Simulation summary

Calculations on monoclinic MgV₂O₆ [C2/m, #12] (ε_[100] = -3.6%, uniaxial) with PBEsol (remark: doubtful: a label or description may not fit the structure that was computed; without LO-TO splitting) yield a highest-frequency Γ mode without LO–TO splitting of 994 cm⁻¹. In experiments on unstrained MgV2O6 (monoclinic brannerite-type, C2/m), the highest zone-centre phonon is 922 cm⁻¹ (powder, 300 K, Raman).
Calculations on rhombohedral Sb [R-3m, #166] (+1% biaxial strain in (11-20), no Poisson relaxation) with SevenNet-l3i5 (machine-learned potential) (remark: without LO-TO splitting) yield a highest-frequency Γ mode without LO–TO splitting of 152 cm⁻¹. In the lab, unstrained Sb (R-3m) shows a highest zone-centre phonon of 150.8 cm⁻¹ (single crystal, 290 K, femtosecond pump-probe reflectivity).